Simulation summary

Crystal; Space group; Theory; Cell volume per atom [Å³/atom]; experiment
K3NiO2; P4_2/mnm; DFT-r2SCAN; 21; K3NiO2 (P41212): volume = 21.34 Å³/atom (diffraction)